BaTa8C8 (P-42m)
functional: r2SCAN
energy of formation: -0.49 eV per atom

PdTi$_2$O$_6$ (P4$_2$/mnm, no. 136)
functional: r2SCAN
net moment: 0.00 μB per atom

CaRh3As2 (C2/m)
functional: r2SCAN
volume: 16.8 Å³ per atom

Ga$_5$V$_4$O$_{16}$(PO$_4$)·H$_2$O (P1, no. 1)
functional: DD-RSH-CAM with spin-orbit coupling
calculated band gap: 7.97 eV

SrCu2O4 (Fmmm)
functional: HSE06
calculated band gap: 2.47 eV

CuBS$_2$ (I$\bar{4}$2d, no. 122)
functional: an optimally tuned hybrid (PBE-based)
tuned share of exact exchange at short range: 24.3 %
spread of the Wannier function that it's tuned on: 3.99 Å²

epsilon-tantalum nitride (P$\bar{6}$2m, no. 189)
functional: revTPSS
volume: 11.3 Å³ per atom
experiment: volume = 11.34 Å³/atom (diffraction)

AgAsS (Pnma, no. 62)
functional: HSE06
calculated band gap: 0.60 eV

AlMoO$_3$ (P2$_1$/m, no. 11)
functional: r2SCAN+U
shear modulus: 62 GPa
Young's modulus: 160 GPa

HgCd$_{35}$Te$_{28}$Se$_8$ (P$\bar{4}$m2, no. 115), silver interstitial
functional: r2SCAN+rVV10
volume that one added Ag atom takes up: 28.0 Å³
change of the cell's net moment with one Ag atom added: 0.00 μB

silver antimonate (AgSbO$_3$) (F$\bar{4}$3m, no. 216)
functional: HSE06
calculated least direct gap: 1.99 eV
calculated band gap with spin-orbit coupling: 1.87 eV
experiment: AgSbO3 (Fd-3m): band gap = 2.3 eV (powder, spectroscopic ellipsometry); AgSbO3 (phase not stated): band gap = 2.58 eV

LiPdBi (P6$_3$/mmc, no. 194)
functional: r2SCAN+rVV10
energy of formation: -0.43 eV per atom

CdZn$_2$Be$_2$S$_5$ (C2, no. 5)
functional: r2SCAN
energy of formation: -1.02 eV per atom

HfGe$_7$Se$_{16}$ (P$\bar{4}$, no. 81), (1 1 1) surface, slab: large
functional: r2SCAN+rVV10
adsorption energy of CO by the try's functional: -0.86 eV

Ga31SbAs8P24 (R3m)
functional: r2SCANh
energy of formation: -0.48 eV per atom

NdCoSi (I41md)
functional: r2SCAN+rVV10
elongation of the equilibrium shape: 1.05
flatness of the equilibrium shape: 1
share of the equilibrium shape on its main form of face: 33 %
mean surface energy of the equilibrium shape: 1.55 J/m²
formation energy of a 5 nm particle: -0.281 eV per atom
sphericity of the equilibrium shape: 0.96

Al2CS (Pmc21)
functional: HSE06
calculated band gap: 3.04 eV

Zr9Ga2C6 (C2/m)
functional: r2SCAN
bulk modulus: 126 GPa

Tl4In2Cr3HfTi2Se16 (C2)
functional: r2SCAN
energy of formation: -0.89 eV per atom

calcium molybdate (CaMoO$_4$) (Pbcn, no. 60)
functional: r2SCAN
net moment: 0.00 μB per atom

Hf$_2$Ni$_{12}$P$_7$ (P$\bar{6}$, no. 174)
functional: r2SCAN
bulk modulus: 210 GPa

Na$_3$B$_4$C$_{32}$ (P2/m, no. 10)
functional: r2SCAN
net moment: 0.00 μB per atom

La$_3$TaS$_7$ (P6$_3$, no. 173), (10$\bar{1}$0) surface
functional: r2SCAN
surface energy: 0.41 J/m²

TiMo6S8 (P1)
functional: r2SCAN
net moment: 0.00 μB per atom